Computed values

Within PBEsol, tetragonal V4SiSb2 (space group I4/mcm, #140) is found to have a volume of 16 Å³ per atom.

Within r2SCAN, rhombohedral ScSbO3 (space group R-3, #148) is found to have a volume of 17 Å³ per atom.

monoclinic Ga9Ge2SiBiAs5 (space group C2, #5) was studied in r2SCAN, where its volume equals 24 Å³ per atom.

Within r2SCAN, tetragonal intermetallic TiV2W4Hg (space group P4/nmm, #129) is found to have a volume of 16 Å³ per atom.

Within r2SCAN, hexagonal CuReN2 (copper rhenium nitride) (space group P63/mmc, #194) is found to have a volume of 11 Å³ per atom.

Li8Sr3Ca3CuP3N12 (space group P21) was studied in HSE06, where its volume equals 12 Å³ per atom.

cubic HfZr3N4 (hafnium zirconium nitride) (space group Pm-3m, #221) was studied in r2SCAN, where its volume equals 12 Å³ per atom.

Within MS2, blue gold (AuIn2) is found to have a volume of 23 Å³ per atom. Measurements on it find a volume of 22.91 Å³/atom (diffraction).

orthorhombic intermetallic HfZr2 (space group Cmcm, #63) was studied in r2SCAN, where its volume equals 23 Å³ per atom.

rhombohedral La6(OH)2As5 (space group R-3m, #166) was studied in r2SCAN+D4, where its volume equals 24 Å³ per atom.

LiCa2IO6 (space group R-3) was studied in r2SCAN, where its volume equals 12 Å³ per atom.

tetragonal intermetallic RhPd3ZnIn3 (space group P4/nmm, #129) was studied in r2SCAN, where its volume equals 16 Å³ per atom.

Within r2SCAN, tetragonal Ba11Ir4O24 (barium iridium oxide) (space group I41/a, #88) is found to have a volume of 16 Å³ per atom.

Within r2SCAN+rVV10, rhombohedral NaBa6Nb(BO3)6 (space group R-3, #148) is found to have a volume of 14 Å³ per atom.

cubic intermetallic LiHfIrSn (space group F-43m, #216) was studied in r2SCAN, where its volume equals 17 Å³ per atom.

tetragonal LiMg2InS4 (lithium magnesium indium sulfide) (space group P4/mmm, #123) was studied in r2SCAN, where its volume equals 18 Å³ per atom.

Within r2SCAN+U, triclinic KCu2ScAl2Si2O12 (space group P-1, #2) is found to have a volume of 13 Å³ per atom.

Within r2SCAN, AgCu2TaTe2S2 (space group P2) is found to have a volume of 26 Å³ per atom.

rhombohedral Cd2Cr3IrS8 (cadmium chromium iridium sulfide) (space group R-3m, #166) was studied in r2SCAN, where its volume equals 19 Å³ per atom.

tetragonal Pd2Se (palladium selenide) (space group I4/mmm, #139) was studied in r2SCAN, where its volume equals 21 Å³ per atom.

rhombohedral ZnAl31As31Po (space group R3m, #160) was studied in PBEsol, where its volume equals 23 Å³ per atom.

Within r2SCAN, Y4N2Te3 (space group Pnma) is found to have a volume of 26 Å³ per atom.

trigonal GeSiSb2As2 (space group P3m1, #156) was studied in r2SCAN, where its volume equals 29 Å³ per atom.

Within r2SCAN, tetragonal Hf2NbSi2 (hafnium niobium silicide) (space group P4/mbm, #127) is found to have a volume of 17 Å³ per atom.